DFT results

* Ti2TaNbO8 (C222): DFT-PBE largest atomic spin magnetic moment 0.531 μ_B
* Mg2Zn3O5 (R3m), Al substituting for Zn (site 3 of 3), 16.7% Al: DFT-PBEsol calculated E_gap (HOMO-LUMO) 0.000 eV
* WMoS2Se2 (Pm), neutral tungsten antisite on the molybdenum site (next to 1 S and 5 Se), cell size N_atoms = 24: GFN1-xTB (tight binding) calculated largest energy gap near the Fermi level 1.329 eV, calculated E_gap (HOMO-LUMO) 1.329 eV [measured: WMoS2Se2 (alloy, P63/mmc): optical gap = 1.74 eV (nanostructure, UV-Vis absorbance)]
* Mg2TiGeO6 (R3), neutral magnesium vacancy (site 2 of 2), cell size N_atoms = 40: BLYP total magnetic moment per cell 2 μ_B, largest atomic spin magnetic moment 0.338 μ_B